{"formula": "Al4As5B2Sb", "sg": "No. 156", "xc": "DFT-PBEsol", "remark": "without LO-TO splitting", "ω_max(Γ) [cm⁻¹]": 648}
{"formula": "CoGeO3 (cobalt metagermanate)", "sg": "No. 155", "xc": "SevenNet-l3i5 (machine-learned potential)", "remark": "without LO-TO splitting", "ω_max(Γ) [cm⁻¹]": 653}
{"formula": "Cd2TiZn", "sg": "No. 123", "xc": "DFT-r2SCAN", "remark": "without LO-TO splitting", "ω_max(Γ) [cm⁻¹]": 231}
{"formula": "N8Si5Zr", "sg": "No. 216", "case": "constrained to the GeSi5N8 lattice", "xc": "DFT-PBEsol", "remark": "without LO-TO splitting", "ω_max(Γ) [cm⁻¹]": 1140}
{"formula": "AuPb", "sg": "P21/m", "xc": "DFT-PBEsol", "remark": "without LO-TO splitting", "ω_max(Γ) [cm⁻¹]": 109}
{"formula": "Ge4HfV6Zr", "sg": "No. 38", "xc": "PET-OMat-S (machine-learned potential)", "remark": "without LO-TO splitting", "ω_max(Γ) [cm⁻¹]": 329}
{"formula": "CoPd3Ni3", "sg": "R3m", "xc": "EAM (force field)", "remark": "without LO-TO splitting", "ω_max(Γ) [cm⁻¹]": 286}
{"formula": "Mg3MnN2O", "sg": "No. 123", "xc": "CHGNet 0.3.0 (machine-learned potential)", "remark": "without LO-TO splitting", "ω_max(Γ) [cm⁻¹]": 672}
{"formula": "BaMnWO6", "sg": "P312", "xc": "MACE-MPA-0 (machine-learned potential)", "remark": "without LO-TO splitting", "ω_max(Γ) [cm⁻¹]": 738}
{"formula": "AgCu2", "sg": "No. 12", "xc": "EAM (force field)", "remark": "without LO-TO splitting", "ω_max(Γ) [cm⁻¹]": 246}
{"formula": "CS2", "sg": "P42/mnm", "case": "+2.25% biaxial strain in the (001) plane, other dimensions held", "xc": "r2SCAN+D3(BJ)", "remark": "without LO-TO splitting", "ω_max(Γ) [cm⁻¹]": 1545, "lab value": "unstrained CS2 (Cmce): highest zone-centre phonon = 1530 cm⁻¹ (ATR infrared)"}
{"formula": "As2Li2Th", "sg": "No. 164", "xc": "PET-OMat-S (machine-learned potential)", "remark": "without LO-TO splitting", "ω_max(Γ) [cm⁻¹]": 340}
{"formula": "ZrMnCoSn", "sg": "F-43m", "xc": "PET-OMat-S (machine-learned potential)", "remark": "without LO-TO splitting", "ω_max(Γ) [cm⁻¹]": 227}
{"formula": "AgCuNb4W2", "sg": "No. 166", "xc": "DFT-PBEsol", "remark": "without LO-TO splitting", "ω_max(Γ) [cm⁻¹]": 211}
{"formula": "C12H4N4S3", "sg": "No. 33", "xc": "rVV10", "remark": "doubtful: the cell isn't fully relaxed; without LO-TO splitting", "ω_max(Γ) [cm⁻¹]": 3147}
{"formula": "Ga3In3Se4Te2", "sg": "No. 8", "xc": "PET-MAD-S 1.6+D3(BJ) (machine-learned potential)", "remark": "without LO-TO splitting", "ω_max(Γ) [cm⁻¹]": 292}
{"formula": "Ba2ZrSnO6", "sg": "P4/mmm", "xc": "MACE-MPA-0 (machine-learned potential)", "remark": "without LO-TO splitting", "ω_max(Γ) [cm⁻¹]": 662}
{"formula": "GeN8PbSi4", "sg": "No. 82", "xc": "PET-OMat-S (machine-learned potential)", "remark": "without LO-TO splitting", "ω_max(Γ) [cm⁻¹]": 956}
{"formula": "CdMgTe3Zn", "sg": "No. 186", "xc": "MACE-MPA-0 (machine-learned potential)", "remark": "without LO-TO splitting", "ω_max(Γ) [cm⁻¹]": 254}
{"formula": "MgGeBi2", "sg": "P4/mmm", "xc": "PET-OMat-S (machine-learned potential)", "remark": "without LO-TO splitting", "ω_max(Γ) [cm⁻¹]": 135}
{"formula": "TiW4", "sg": "No. 87", "xc": "PET-MAD-S 1.6 (machine-learned potential)", "remark": "without LO-TO splitting", "ω_max(Γ) [cm⁻¹]": 268}
{"formula": "Bi2SnZr3", "sg": "No. 63", "xc": "DFT-HSE06", "remark": "without LO-TO splitting", "ω_max(Γ) [cm⁻¹]": 200}
{"formula": "TiSiO4", "sg": "Cmmm", "xc": "rigid-ion Morse (force field)", "remark": "without LO-TO splitting", "ω_max(Γ) [cm⁻¹]": 953}
{"formula": "AuAlGeSe4", "sg": "I-4", "xc": "DFT-r2SCAN", "remark": "without LO-TO splitting", "ω_max(Γ) [cm⁻¹]": 358}